Calculated properties

According to HSE06, Ba2Al3FeO8 (No. 143) has a volume of 15.3 Å³/atom.

According to r2SCAN, LiCd2GaTe4 (No. 121) (constrained to the LiCd2InTe4 lattice) has a bulk modulus of 28 GPa.

According to PET-OMat-S (machine-learned potential), CoIr3Ge2 (No. 187) has a volume of 14.1 Å³/atom.

At the r2SCAN level, MgHg3Se4 (Amm2) shows an energy relative to the I-42m order of -0.161 meV/atom.

At the r2SCAN level, Mg2HfPb (P4/mmm) shows a lattice constant a of 4.392 Å, a lattice constant c of 4.498 Å, a density of 8.312 g/cm³, a mean distance to the nearest neighbour of 3.106 Å, a shortest distance from Mg to its first shell of neighbours of 3.106 Å and a longest distance from Mg to its first shell of neighbours of 3.143 Å.

At the PBEsol level, FeSi (P21/c) (+1.6% uniaxial strain along [100]) shows a volume of 10.8 Å³/atom.

At the BEEF-vdW level, K2NiF4-type La2NiO4 (remark: not the ground state) shows a net moment of 0.18 μB/atom.

At the HSE06 level, NbMnPd6 (No. 123) (P = 10 GPa) shows a theoretical band gap of 0.00 eV.

In the lab, unstrained Ru (P63/mmc) shows a band gap of 0 eV (a metal, no gap). According to r2SCAN, Ru (-0.75% uniaxial deformation along [11-20]) has a theoretical band gap of 0.00 eV.

According to GAM, TiW3S4Se4 (No. 156) (remark: doubtful: it includes the strain energy of another functional's geometry) has an energy of formation of -0.31 eV/atom.

According to r2SCAN, tetragonal W5Si3 has a volume of 14.3 Å³/atom.

According to PET-OMat-S+D3(BJ) (machine-learned potential), Mg5ZnSTe5 (No. 156) (remark: without LO-TO splitting) has a top optical phonon of 374 cm-1.

At the PBEsol level, CrPt5 (No. 6) shows a mean distance from the Pt site to its 12 nearest neighbours of 2.756 Å.

At the HSE06 level, HgGa4As4Se (No. 160) (+1.2% uniaxial deformation along [1-100]) shows a volume of 24.1 Å³/atom.

At the rVV10 level, SiF4 (No. 15) shows a mean electron mass of 0.63 m_e.

According to LDA, MnAl (No. 221) (+0.75% uniaxial deformation along [111]) has a theoretical band gap of 0.00 eV.